Computed values

Formula	Symmetry	Case	Theory	Remark	Result	observed
brookite TiO2	Pbca	-1.6% uniaxial strain along [001]	r²SCAN	-	lattice constant a 5.158 Å; lattice constant b 9.245 Å; lattice constant c 5.367 Å; density 4.146 g/cm³; mean distance to the nearest neighbour 1.879 Å; shortest distance from O to its first shell of neighbours 1.858 Å	TiO2 (oP24, Pbca): a = 9.19 Å (on the paper's own axes); unstrained TiO2 (brookite, Pbca): density 4.17 g/cm³ (theoretical density)
Sr2RuAlO6	Fm-3m	-	HSE06	not the ground state	lattice constant a 7.678 Å; density 5.859 g/cm³; mean distance to the nearest neighbour 2.071 Å; shortest distance from Al to its first shell of neighbours 1.907 Å; longest distance from Al to its first shell of neighbours 1.907 Å	-
O4 Sn1 Zr1	I-4m2, No. 119	-	r²SCAN	-	lattice constant a 3.969 Å; lattice constant c 10.72 Å; density 5.388 g/cm³; mean distance to the nearest neighbour 2.058 Å	-
GaN (gallium mononitride)	-	uniaxial [1-100] strain of +1.2%	r²SCAN	-	lattice constant a 3.214 Å; lattice constant c 5.183 Å; density 6.043 g/cm³; mean distance to the nearest neighbour 1.953 Å; shortest distance from N to its first shell of neighbours 1.953 Å; longest distance from N to its first shell of neighbours 1.958 Å	unstrained GaN (hexagonal, P63mc): a = 3.19, c = 5.18 Å; unstrained GaN (wurtzite, P63mc): density 6.15 g/cm³ (300 K)
InVO4 (indium orthovanadate)	Cmcm, No. 63	-	r²SCAN	-	lattice constant a 5.756 Å; lattice constant b 8.519 Å; lattice constant c 6.661 Å; density 4.672 g/cm³; mean distance to the nearest neighbour 1.781 Å	a = 5.758, b = 8.53, c = 6.587 Å (powder X-ray diffraction, on the paper's own axes); InVO4 (phase not stated): density 4.61 g/cm³ (crystalline phase)
stannite copper manganese tin sulfide	-	+1% equibiaxial strain in (110)	r²SCAN	-	lattice constant a 5.490 Å; lattice constant c 10.91 Å; density 4.332 g/cm³; mean distance to the nearest neighbour 2.343 Å; shortest distance from Cu to its first shell of neighbours 2.312 Å; longest distance from Cu to its first shell of neighbours 2.316 Å	unstrained Cu2MnSnS4 (tetragonal, I-42m): a = 5.506 Å, density 4.32 g/cm³ (X-ray density)
C4 O4 Os1	Ibam, No. 72	-	r²SCAN+rVV10	-	lattice constant a 6.749 Å; lattice constant b 13.96 Å; lattice constant c 5.782 Å; density 3.685 g/cm³; mean distance to the nearest neighbour 1.232 Å; mean distance from Os to its 4 nearest neighbours 1.942 Å	-
Bi1 La1 Na2 Te4	P2/m, No. 10	-	r²SCAN	-	lattice constant a 7.910 Å; lattice constant b 4.571 Å; lattice constant c 7.974 Å; density 5.519 g/cm³; mean distance to the nearest neighbour 3.204 Å; β of the conventional cell 109.3 °	-
Cu2 O3 Sr1	Cmmm, No. 65	P = 10 GPa	PBEsol	-	lattice constant a 3.848 Å; lattice constant b 11.32 Å; lattice constant c 3.256 Å; density 6.150 g/cm³; mean distance to the nearest neighbour 1.975 Å; longest distance from Cu to its first shell of neighbours 1.925 Å	Cu2 O3 Sr1 (Cmmm): a = 3.93 Å (290 K, powder X-ray diffraction, on the paper's own axes)
Ag1 Cu2 Se4 V1	P-42m, No. 111	-	HSE06	-	lattice constant a 5.697 Å; lattice constant c 6.166 Å; density 4.993 g/cm³; mean distance to the nearest neighbour 2.386 Å	-
Au5 Sn1	R32, No. 155	uniaxial [0001] strain of +1.5%	r²SCAN	-	lattice constant a 5.103 Å; lattice constant c 14.74 Å; density 16.54 g/cm³; mean distance to the nearest neighbour 2.927 Å; shortest distance from Sn to its first shell of neighbours 2.946 Å; longest distance from Sn to its first shell of neighbours 2.994 Å	unstrained Au5 Sn1 (ζ', R32): density 16300 kg/m³; unstrained Au5 Sn1 (R32): a = 5.092, c = 14.333 Å (diffraction)
Ba3 S1 Te2	P-3m1, No. 164	-	r²SCAN	-	lattice constant a 4.829 Å; lattice constant c 11.90 Å; density 4.831 g/cm³; mean distance to the nearest neighbour 3.391 Å	-
Bi2 Ca2 O7	C2/m, No. 12	-	r²SCAN	doubtful: two programs disagree under PBEsol	lattice constant a 7.093 Å	-
ordered Mg0.25Cd0.75S	C2/m, No. 12	-	HSE06	-	lattice constant a 12.65 Å; lattice constant b 3.813 Å; lattice constant c 6.612 Å; density 5.177 g/cm³; mean distance to the nearest neighbour 2.669 Å; β of the conventional cell 100.0 °	-
Al3 P2 Sb1	I-4m2, No. 119	-1% equibiaxial strain in (001)	r²SCAN	-	lattice constant a 3.995 Å; lattice constant c 17.26 Å; density 3.191 g/cm³; mean distance to the nearest neighbour 2.431 Å; shortest distance from Sb to its first shell of neighbours 2.600 Å; longest distance from Sb to its first shell of neighbours 2.600 Å	-
ordered Sn0.25Ge0.75	P-4m2, No. 115	+0.5% equibiaxial strain in (001)	r²SCAN	-	lattice constant a 4.190 Å; lattice constant c 5.904 Å; density 5.392 g/cm³; mean distance to the nearest neighbour 2.535 Å; shortest distance from Sn to its first shell of neighbours 2.623 Å; longest distance from Sn to its first shell of neighbours 2.623 Å	-